crystal	space group	system	theory	remark	V/N [Å3/atom]	measured
tetragonal SrMn4Cu4As4	I4/m	-	DFT-PBE	-	17.0	-
Mn2TeO6	P42/mnm	-	DFT-PBEsol	-	10.5	-
orthorhombic Sn2ZrTiO6	Pmm2	-	DFT (r2SCAN)	-	13.8	-
TiC2	P6/mmm	-	DFT-PBE	-	8.0	-
trigonal Sr3Nb2VO9	P-3m1	-	PBE+U	-	13.5	-
cubic BaTiO3	Pm-3m	-1.6% biaxial strain in the (001) plane	DFT-PBE	-	12.8	unstrained BaTiO3 (Pm-3m): volume = 13.14 Å³/atom (298 K, diffraction)
orthorhombic Sc3AlN4	Cmmm	+0.8% (001) biaxial strain	RPBE	-	11.1	-
Ge2SSe	Pmn21	+3% biaxial strain in the (010) plane	rev-vdW-DF2	-	23.3	-
rhombohedral GeSi3	R3m	under 2 GPa pressure	DFT-PBEsol	-	20.3	-
hexagonal Ta2MoN3	P-62m	-	MACE-MPA-0 (machine-learned potential)	-	11.0	-
rhombohedral cesium germanium bromide	-	-	PET-MAD-S 1.6+D3(BJ) (machine-learned potential)	-	35.2	-
tetragonal Rb2BaZnF6	P4/mmm	-	DFT-PBE	-	21.4	-
rhombohedral Sc4Al3N7	R-3m	+2% (0001) biaxial strain	DFT-PBEsol	-	10.3	-
In2NSb	P3m1	-	CHGNet 0.3.0 (machine-learned potential)	doubtful: it relaxed to a cell whose proportions differ from the given one's by over 8%	23.0	-
rhombohedral nickel oxide	R-3m	-	DFT (r2SCAN)	-	9.0	NiO (Fm-3m): volume = 9.12 Å³/atom (diffraction)
trigonal Ga2AlP3	P3m1	+2% [0001] uniaxial strain	DFT (LDA)	-	20.3	-